DFT results

ZrOs2 (P63/mmc), W substituting for Zr, 1 in 12 by rev-vdW-DF2 → mean density of states in a window of roughly ±0.4 eV centred on EF 0.881 states/eV per atom
Cd2MgO3(11-20) surface (P3m1, No. 156), t_film = 3.4 Å by PBEsol → surface energy 0.8 J/m2
PtPI (P3m1, No. 156), two-dimensional (2D) nanosheet, 1-layer-thick film by PBE+D3(BJ) → cleavage energy Ecl 0.7 J/m2
ZnCdSeTe(11-20) surface (R3m, No. 160), t_film = 12.7 Å by PET-OMat-S (machine-learned potential) → surface energy 0.1 J/m2
SiGe5N8 (R-3m) by MACE-MPA-0 (machine-learned potential) → bulk modulus B 206 GPa
CdAg2Li(110) surface (Fm-3m, No. 225), t_film = 11.7 Å by PBE+D3 (remark: doubtful: it includes the strain energy of another functional's geometry) → surface energy 1.2 J/m2
rocksalt CdSe(001) surface, t_film = 17.0 Å by PET-OMat-S (machine-learned potential) → surface energy 0.2 J/m2
wurtzite AlN (P63mc), (10-10) surface, 13.6 Å film by r2SCAN → ionization energy 5.8 eV [experiment: AlN (P63mc): ionisation energy 9.5 eV (air-exposed epitaxial film, unchanged after sputter and anneal, synchrotron ARUPS)]
AgBaAs(11-20) surface (P63/mmc, No. 194), t_film = 4.6 Å by PET-MAD-S 1.6 (machine-learned potential) → surface energy 0.7 J/m2
YAl2Ge2 (P-3m1), neutral Al-on-Y antisite, 30-atom cell by AM05 → mean density of states in a window of roughly ±0.4 eV centred on EF 0.290 states/eV per atom
In3Ga3AsP2Sb3 (Pm) by PBE (remark: doubtful: it includes the strain energy of another functional's geometry) → formation energy referenced to the Pm phases of InGaAsSb and InGaPSb 3.501 meV/atom
HgCdZn2Se4 (P-42m, No. 111) by PBEsol → hole effective mass (harmonic mean over directions) 0.114 m_e, G_Hill 17.66 GPa, isotropic Young's modulus in the Voigt–Reuss–Hill (VRH) scheme 48.64 GPa, max. Γ phonon freq. (computed cell) 232.5 cm^-1, Poisson's ratio νH in the Hill approximation 0.377, aggregate compressional wave velocity VP 3.780 km s⁻¹
TaN (P-62m, No. 189) by PBE → mean atomic volume 12 Å³/atom [experiment: volume 11.34 Å³/atom (diffraction)]
orthorhombic GeS (Pnma, No. 62), two-dimensional (2D) nanosheet, number of layers: 2 by rev-vdW-DF2 → mean nearest-neighbour (NN) spacing 2.437 angstrom, separation of the outermost nuclei along the surface normal 7.877 angstrom, average layer-to-layer distance 5.256 angstrom
SnGe2SeTe2(11-20) surface (P3m1, No. 156), t_film = 8.4 Å by PBE → surface energy 0.2 J/m2
GaNiPdAs (Pmn21, No. 31), substitutional Pt on the Pd site (PtPd), 1 out of 8 by r2SCAN → unit-cell parameter a 3.497 angstrom, b-axis lattice constant 5.640 angstrom, lattice constant c 6.057 angstrom, average distance from the dopant site to its 10 nearest neighbors 2.680 angstrom, relative variation of the volume per atom 0.160 %